Crystal; Space group; Case; Functional; Remark; Result; measured
LiZnP; F-43m; -; PBE; -; "lattice parameter a 5.750 Å; ρ 3.610 g/cm^3; mean NN distance 2.490 Å; mean bond length at the P site for 8-fold coordination 2.490 Å"; a = 5.77 Å (C1 type)
4Hb-tantalum(IV) selenide; -; two-dimensional crystal, 3-layer-thick film; LDA; -; work function 5.01 eV; -
W₃TaSe₈; Pmm2; -; optB88-vdW; doubtful; density of electronic states g(E) within roughly 0.4 eV on either side of the Fermi level 0.260 states/eV per atom; -
GeHf₂O₆; C222; -; PBE; doubtful; hole conductivity effective mass (directional harmonic mean) 2.721 m_e; -
rock-salt RbF; Fm-3m; (001) surface, 11.5 Å film; PBEsol; -; IP 5.73 eV; -
VGaC₂; R3m; -; LDA; -; hole conductivity effective mass (directional harmonic mean) 0.811 m_e; -
Lu2IrAgBi2; R3m; neutral Ir vacancy, 24-atom cell, from the pure elements; PBE; doubtful: it includes the strain energy of another functional's geometry; defect formation energy 0.98 eV; -
Li2TaNbO6; R3; -; MACE-MPA-0 (machine-learned potential); -; bulk elastic modulus 106 GPa; -
ordered In₀.₅Ga₀.₅Bi(001) surface; P4₂/nmc; slab thickness = 14.8 Å; rSCAN; doubtful; density of electronic states g(E) within roughly 0.2 eV on either side of the Fermi level 0.319 states/eV per atom; -
ordered Al₀.₈₇₅In₀.₁₂₅N; P3m1; -; HSE06; -; calculated bandgap 4.52 eV; -
W₂TaN₃; P6̄2c; -; PBE; -; "lattice parameter a 5.025 Å; lattice constant c 5.777 Å; ρ 15.53 g/cm^3; mean NN distance 2.212 Å; minimum atomic pair distance r_min 2.212 Å"; -
AlInScAs₃; P3m1; Inᵢ⁰ center, 24-atom simulation cell, with respect to the elemental phases; PBE; doubtful: it includes the strain energy of another functional's geometry; defect formation energy 1.92 eV; -
NaCl-type rubidium hydride; -; Na_Rb center, on 1 of 27 sublattice sites; MACE-MPA-0 (machine-learned potential); -; substitution energy E_sub 0.37 eV; -
Al₅Mo; R3̄c; Cr_Mo center, on 1 of 8 sublattice sites; PBE; -; "lattice parameter a 4.943 Å; lattice constant c 26.24 Å; mean distance between the dopant and its 12 nearest neighbours 2.760 Å; ΔV/V (per-atom volumes) -0.559 %"; -
Nb₂CSn MAX phase; -; O_C center, 25% O-doped; r2SCAN; -; density of electronic states g(E) within roughly 0.4 eV on either side of the Fermi level 0.476 states/eV per atom; -
HfZr2TiO8; I-4; neutral Cu interstitial, 24-atom cell, from the pure elements; PBEsol; -; defect formation energy 4.30 eV; -
alpha-stannous sulfide(010) surface; -; slab thickness = 4.0 Å; PBE+rVV10L; -; calculated bandgap 1.21 eV; bulk SnS (Pnma): band gap = 1.01 eV (powder, diffuse reflectance spectroscopy)
wurtzite BeO; P63mc; (10-10) surface, 18.7 Å film; PW91; -; calculated bandgap 5.75 eV; bulk BeO (P63mc): band gap = 10.59 eV (ground-state structure, not zinc-blende)
germanium monophosphide; C2/m; two-dimensional crystal, 2-layer-thick film; optB86b-vdW; -; EA 4.34 eV; -
GaAgSeTe(112̄0) surface; P3m1; slab thickness = 5.8 Å; LDA; doubtful: the cells may differ in a second way, such as a distortion that only some of them made, so their differences needn't come from the stated change; IP 5.54 eV; -
ordered ScAl₀.₅Ga₁.₅; R3̄m; -; PBEsol; -; "density of electronic states g(E) within roughly 0.4 eV on either side of the Fermi level 0.484 states/eV per atom; maximum phonon frequency at Γ (simulation cell) 392.0 cm^-1; alloy formation enthalpy from the Fd3̄m parent compounds ScAl₂ and ScGa₂ -18.50 meV/atom"; -
nickel disilicide; Fm3̄m; -; r2SCAN; -; "density of electronic states g(E) within roughly 0.2 eV on either side of the Fermi level 0.276 states/eV per atom; avg. Fermi velocity vF 6.963 10⁵ m/s"; -
C54-titanium disilicide; -; V_Si⁰ center, biaxially strained by -3% in the (010) plane, supercell of 36 atoms, silicon-rich; PBE; -; defect formation energy 2.34 eV; -
Al₂RhCo(110) surface; P4/mmm; slab thickness = 4.2 Å; PBE; doubtful; magnetization M 0.24 μB per atom; -